Crystal & Space group & Case & experiment & Functional & Result \\
\hline
tetragonal Th2Mn3C2As2 & I4/mmm & - & - & DFT (r2SCAN) & crystallographic density D_x 8.64 g/cm^3; energy relative to competing phases 121 meV per atom; cohesive energy of the solid 5.36 eV per atom; density of states at the Fermi level 0.48 per eV per atom \\
rhombohedral RbF & R3m & - & - & DD-r2SCANH with spin-orbit coupling & smallest vertical gap relative to the band gap E_g, both from DD-r2SCANH 0.09 eV \\
La2CeO5 & R-3m & - & - & hybrid DFT (HSE06) & calculated band gap 3.6 eV \\
matlockite-type SrBrF & P4/nmm & - & - & DD-r2SCANH with spin-orbit coupling & smallest vertical gap relative to the band gap E_g, both from DD-r2SCANH 0.00 eV \\
rhombohedral Ni6Mn3Se4S4 & R3m & - & - & DFT (PBE) & shear modulus μ 47 GPa; modulus of elasticity in tension 120 GPa \\
Ba4Ir4CdTl & Pmmm & - & - & DFT (r2SCAN) & magnetization M 0.0 Bohr magnetons per atom \\
monoclinic SrCoGeO4 & Cc & - & - & r2SCAN+U & crystallographic density D_x 4.67 g/cm^3; energy relative to competing phases 33 meV per atom \\
Cr2V3Se6 & P312 & - & - & DFT (r2SCAN) & average volume per atom 19 Å³/atom \\
CaHfF6 & P3 & - & - & DFT (r2SCAN) & crystallographic density D_x 3.50 g/cm^3; cohesive energy of the solid 5.79 eV per atom \\
triclinic Hg2PtI6 & P-1 & - & - & vdW-DF3-opt2 & average volume per atom 34 Å³/atom \\
orthorhombic Ba2RhH5 & Pmn21 & - & - & DFT (r2SCAN) & crystallographic density D_x 4.87 g/cm^3; energy relative to competing phases 3 meV per atom; cohesive energy of the solid 3.28 eV per atom \\
triclinic Li2C2O4 & P-1 & - & - & DFT (r2SCAN) & calculated band gap 3.8 eV \\
orthorhombic ordered Na0.5Li0.5CrS2 & Imma & transition: Curie & - & r2SCAN fit to orders, Monte Carlo & Curie temperature from energy mapping 113 K \\
La4Gd2Pb2C & I4/mmm & - & - & DFT (PBEsol) & magnetization M 0.0 Bohr magnetons per atom \\
Sr(OH)Br & C2/m & - & - & DFT (r2SCAN) & magnetization M 0.0 Bohr magnetons per atom \\
orthorhombic TlTaO3 & Ima2 & - & - & DFT (r2SCAN) & crystallographic density D_x 9.53 g/cm^3; cohesive energy of the solid 6.19 eV per atom \\
monoclinic ordered CuFeTe0.5Se0.5S & C2 & - & - & DFT (PBEsol) & highest magnetic moment on any atom 2.61 Bohr magnetons; magnetization 0.00 T; absolute spin polarisation at the Fermi level 0.0 %; magnetic energy difference ΔE = E_other − E_FM (lowest-energy other order) -205 meV per magnetic atom \\
4H-ZnS & P63mc & - & volume 19.81 Å³/atom (4-layer polytype, diffraction) & DFT (r2SCAN) & average volume per atom 20 Å³/atom \\
orthorhombic Sc2Ni2Si & Immm & - & - & DFT (r2SCAN) & average volume per atom 15 Å³/atom \\
trigonal Ti5Se3S3Cl8 & P3 & - & - & r2SCAN+rVV10 & magnetization M 0.0 Bohr magnetons per atom \\
RbRuO3 & Fd-3m & - & - & DFT (r2SCAN) & average volume per atom 14 Å³/atom \\
TaI4Br & P-1 & - & - & hybrid DFT (HSE06) & calculated E_g^dir 1.88 eV \\
monoclinic ScC2O4Br3 & C2/m & - & - & r2SCAN+rVV10 & frequency of the lowest-lying optic mode at the zone centre 35 cm-1; highest zone-centre vibrational frequency including the LO shift 2452 cm-1 \\
trigonal CdNiTeO6 & P-31c & - & - & r2SCAN+U & crystallographic density D_x 6.25 g/cm^3; energy relative to competing phases 24 meV per atom \\
Mn2TiRuO6 & Ibca & - & - & r2SCAN+U & heat of formation -2.2 eV per atom \\
Rb6Fe2Ge5As7 & Cm & - & - & DFT (r2SCAN) & heat of formation -0.3 eV per atom \\
tetragonal ScCoSi & P4/nmm & - & - & DFT (r2SCAN) & average volume per atom 15 Å³/atom \\
rhombohedral La2CuBr & R-3m & NSP calculation & - & DFT (r2SCAN) & bulk modulus B 42 GPa \\
Ca2VSbO6 & P21 & no spin & - & DFT (r2SCAN) & average volume per atom 15 Å³/atom \\
monoclinic H3PO2 & P21 & - & - & hybrid DFT (HSE06) & calculated band gap 6.9 eV \\
monoclinic AgCo3CrSe5 & Cm & - & - & DFT (r2SCAN) & crystallographic density D_x 5.89 g/cm^3; cohesive energy of the solid 3.70 eV per atom \\
Mn2Ni2GeAs & P-6m2 & - & - & DFT (r2SCAN) & magnetization M 0.0 Bohr magnetons per atom \\